GaMn (space group P213) by PET-OMat-S (machine-learned potential) → volume 14.0 Å³ per atom
Ge3Si3N8 (space group C2), neutral Si vacancy (site 1 of 2), 28-atom cell, from the pure elements by PBE+D3 (remark: doubtful: it includes the strain energy of another functional's geometry) → defect formation energy 9.88 eV
CrMo2WN4 (space group P3m1), neutral Cr vacancy (VCr), 32-atom cell, chemical potentials of the pure elements by MACE-MPA-0 (machine-learned potential) → defect formation energy 0.96 eV
orthorhombic iridium monosilicide (100), 11.1 Å thick layer by MACE-MPA-0 (machine-learned potential) → surface energy 2.21 J/m²
Fe2Co3MnNi2 (space group Pmmm) by MACE-MPA-0 (machine-learned potential) → volume 11.4 Å³ per atom
MnBaGe (space group P4/nmm) by DFT (LDA) → lattice constant a 3.946 Å, lattice constant c 9.985 Å [experimental value: a = 4.521, c = 7.906 Å (diffraction)]
Al2PAs (space group R3m), (11-20) surface, 4.0 Å film by DFT-PBE → ionization potential 5.83 eV
Ge3SiO8 (space group C2) by SevenNet-0 (machine-learned potential) → volume 15.6 Å³ per atom